formula  space group  case  method  remark  net magnetic moment μ [Bohr magnetons per atom]  experiment
isoferroplatinum (FePt3)  -  +1.6% strain applied along the [111] axis  PBEsol+SOC  not the ground state  1.06  unstrained Fe0.25Pt0.75 (alloy, Fm-3m): saturation moment per atom 0.94 μB (4.2 K, magnetization)
CoRhPtNi  Pmmm  -  OFR2  -  1.00  -
GdNi2Ge2  I4/mmm  -  BEEF-vdW  -  1.42  -
FeCo3Ni3  R3m, #160  -  r²SCAN  -  1.45  -
CaMgV4O10  Amm2, #38  -  r2SCAN+rVV10  -  0.25  -
FePt6Ag  P4/mmm, #123  -  SCAN  -  0.57  -
VFeCoGa  F-43m, #216  -0.8% strain applied along the [001] axis  WC  -  0.24  -
MnFeIr2Co2In2  P-4m2  -  r²SCAN  -  1.24  -
Fe3Ni7  C2/m, #12  (001) plane strained biaxially by +1.5%  r²SCAN  -  1.43  unstrained Fe0.3Ni0.7 (alloy, Fm-3m): saturation moment per atom 1.26 μB (magnetisation)
VSb3S8  R-3m, #166  -  HSE06+D3(BJ)  -  0.17  -
MnCo4Al5  P4/mmm  -  GGA-PBEsol  -  0.17  -
V2MoSe6  P-6m2  +1% uniaxial strain along [11-20]  r2SCAN+rVV10  -  0.22  -
Mo2CrNiN  P4/mmm  on the lattice of Mo2CrPtN  TPSS  -  0.25  -
FePd4Co4  C2/m, #12  -  HSE  -  1.43  -
Ti3Cu4  I4/mmm, #139  (001) plane strained biaxially by +1.2%  GGA-PBEsol  -  0.05  -
CoNi3Ag4  R3m, #160  -  r²SCAN  -  0.48  -